At the LDA level, CoNiAl₃ [Imm2] ((100) in-plane biaxial strain of +0.5%) shows a theoretical band gap of 0.00 eV.
At the r²SCAN level, K3RbCdP2 [R3m] shows a theoretical band gap of 1.10 eV.
At the HSE06 level, ordered Si₀.₅Ge₀.₃₇₅Sn₀.₁₂₅ [Amm2] (at 1 GPa) shows a theoretical band gap of 0.48 eV.
According to HSE06, SrMgSn₂Se₄ [P2/m] has a theoretical band gap of 0.84 eV.
At the r²SCAN level, PbMn2Cl6 [P-31m] (+2% uniaxial strain along [0001], other dimensions held) shows a theoretical band gap of 3.05 eV.
According to r2SCAN+rVV10, BaMg₂Ni₃ [P4/mmm] has a theoretical band gap of 0.00 eV.
According to WC, Mg2PN3 [Cmc21] (+1.5% uniaxial strain along [001], other dimensions held) has a theoretical band gap of 3.66 eV. Experimentally, unstrained Mg2PN3 (Cmc21) has a band gap of 5.0 eV (powder, diffuse reflectance).
According to HSE03, Mn₄AlC₂As [P-6m2] (FM spin arrangement) has a theoretical band gap of 0.00 eV.
At the r²SCAN level, BaLaFe₂O₅ [P4/mmm] (nonmagnetic calculation) shows a theoretical band gap of 0.00 eV.
At the HISS level, discandium carbide (Sc₂C) [P-3m1] (at 16 GPa) shows a theoretical band gap of 0.00 eV.
At the HSE06 level, Sc₃TiO [Pm-3m] (remark: not the ground state) shows a theoretical band gap of 0.00 eV.
At the PBE0 level, BaSn₂Te₃ [P-3m1] (-1.2% uniaxial deformation along [0001]) shows a theoretical band gap of 1.35 eV.
At the HSE06+D3(BJ) level, C₄H₃N₃ [Pc] (at 6 GPa) shows a theoretical band gap of 5.22 eV.
At the HISS level, Cu6SnGe [P4/mmm] shows a theoretical band gap of 0.00 eV.
At the HSE06 level, ZnTe [P6422] shows a theoretical band gap of 1.27 eV. When ZnTe (F-43m) is measured, the band gap is 2.26 eV (bulk).
At the HSE06 level, Ti₄CuAl₅ [P4/mmm] shows a theoretical band gap of 0.00 eV.
According to rSCAN, ordered Hf₀.₅Ti₀.₅GeO₄ [I-4] ((001) in-plane biaxial strain of +1.6%) has a theoretical band gap of 2.76 eV.
At the HSE06 level, Zr4W [I4/m] shows a theoretical band gap of 0.00 eV.
According to r2SCAN+rVV10, Si₂C₃ [Imm2] (at 2 GPa) has a theoretical band gap of 0.00 eV.
According to evGW0@r2SCAN, Pb₂CdS₂Se [Imm2] (+0.75% shear deformation between [001] and [100]) has a theoretical band gap of 1.14 eV.
According to BLYP, B₄BiAsSb₂ [Amm2] has a theoretical band gap of 0.57 eV.
At the LDA level, Sr₄AuHg₃ [Pmm2] shows a theoretical band gap of 0.00 eV.
At the HSE06 level, AgCuZnSiSe₄ [I-4] shows a theoretical band gap of 1.47 eV.
At the GFN1-xTB (tight binding) level, ordered Sn₀.₁Ge₀.₃Si₀.₆ [I-4m2] (remark: doubtful: the gap is so narrow that the bands may be crossed or inverted) shows a theoretical band gap of 0.11 eV.
According to r²SCAN, Co₇Pd [P-6m2] (+1% (10-10) biaxial strain, out-of-plane dimension fixed) has a theoretical band gap of 0.00 eV.
At the r2SCAN+rVV10 level, SnZrS₂Se₂ [C2/m] shows a theoretical band gap of 0.00 eV.
According to HSE06, Tl₄HClBr₂ [P2/m] has a theoretical band gap of 1.87 eV.
At the M06-2X level, PbMgSe₂ [Cm] shows a theoretical band gap of 3.95 eV.
At the evGW0@PBEsol level, ordered Mg₀.₅Cd₀.₅Se₀.₅Te₀.₅ [R3m] ((10-10) in-plane biaxial strain of +1%) shows a theoretical band gap of 1.82 eV.
According to LDA, 3R graphite (carbon) (+1.2% uniaxial deformation along [1-100]) has a theoretical band gap of 0.00 eV. Experimentally, unstrained C (phase not stated) has a band gap of 5.47 eV (300 K).
At the HSE06 level, Cd₃STe₂ [P1] shows a theoretical band gap of 0.96 eV.
According to HSE06, RbKLu₂P₂O [I4mm] (in the RbKSc₂P₂O lattice) has a theoretical band gap of 0.89 eV.